* Ag3VF7 (space group Cm): PET-OMat-S (machine-learned potential) volume per atom 15.4 Å³ per atom
* diniobium carbide (space group P-3m1), +2.25% biaxial strain parallel to (10-10): MACE-MPA-0 (machine-learned potential) volume per atom 14.2 Å³ per atom
* Mn23C6 (space group Fm-3m), at p = 3 GPa: DFT (r2SCAN) (remark: doubtful) volume per atom 9.7 Å³ per atom; vs measured: Mn23C6 (Fm-3m) at ambient pressure: volume 10.25 Å³/atom (298 K, diffraction)
* FePtGa2 (space group P4/mmm): SevenNet-0 (machine-learned potential) volume per atom 14.2 Å³ per atom